Calculated properties

When InScO3 in R32, no. 155 is calculated with PET-MAD-S 1.6+D3(BJ) (machine-learned potential), the elastic constant C44 is 80.28 GPa, the Poisson's ratio (Hill average) is 0.314, the longitudinal speed of sound in a polycrystal is 7.090 km/s, the transverse speed of sound in a polycrystal is 3.690 km/s and the elastic Debye temperature is 535.1 K.
When Pt2CuZn in I4/mmm is calculated with HSE12s, the computed band gap is 0.00 eV.
We ran GGA-PBEsol on K2HSeI in P21/m and found that its transverse speed of sound in a polycrystal is 1.377 km/s and its elastic Debye temperature is 144.3 K.
When Sr3Ca3As4P2 in P-62m is calculated with GGA-PBEsol, the elastic constant C44 is 30.47 GPa, the highest zone-centre vibration of the computed cell is 350.1 cm⁻¹, the energy of mixing from Ca3As2P and Sr3As2P in the P-62m structure is 12.99 meV/atom, the Poisson's ratio (Hill average) is 0.259, the longitudinal speed of sound in a polycrystal is 4.742 km/s and the transverse speed of sound in a polycrystal is 2.705 km/s.
Experiment gives Cu2CoSiS4 (I-42m) a volume of 17.87 Å³/atom (diffraction). When Cu2CoSiS4 in Pc, no. 7 is calculated with HSE12s (remark: not the ground state), the volume is 18.5 Å³/atom.
When La2PtAu in R3m, no. 160 is calculated with MS-PBEl, the formation energy is -0.94 eV/atom.
Experiment gives unstrained W (bcc, Im-3m) a = 3.165 Å (298 K). Experiment gives unstrained W (cubic, Im-3m) a density of 19.3 g/cm³. We ran r²SCAN on bcc tungsten (-0.5% uniaxial strain along [111]) and found that its lattice constant a is 3.167 Å, its density is 19.23 g/cm³, its mean distance to the nearest neighbour is 2.730 Å, its shortest distance from W to its first shell of neighbours is 2.730 Å, its longest distance from W to its first shell of neighbours is 2.747 Å and its mean transverse strain is 0.173 %.
We ran DFT-LDA on Ti10CdIn in C2/m, no. 12 (-1% uniaxial strain along [100]) and found that its density of states within about 0.4 eV of the Fermi level is 1.390 states/eV per atom, its energy relative to the unstrained cell is 0.232 meV/atom and its uniaxial stress, positive in tension is -0.359 GPa.
When Ba2MgAgAu4Zn4 in C2/m, no. 12 is calculated with HISS, the computed band gap is 0.00 eV.
We ran r²SCAN+rVV10 on TiCo2Pt in P4/mmm, no. 123 (-0.75% biaxial strain in the (001) plane) (remark: doubtful) and found that its density of states within about 0.2 eV of the Fermi level is 0.507 states/eV per atom, its mean Fermi velocity is 3.169 10⁵ m/s, its spin polarisation near the Fermi level is -89.27 %, its largest spin moment on one atom is 1.394 μB, its energy relative to the unstrained cell is 1.613 meV/atom and its mean in-plane stress, positive in tension is -2.828 GPa.
We ran r²SCAN+D3(BJ) on Sc2TiMgN in P4/mmm, no. 123 and found that its volume is 16.7 Å³/atom.
When Mg2ZnO3 in P21/m, no. 11 is calculated with DD-RSH-CAM, the computed smallest direct gap is 6.867 eV.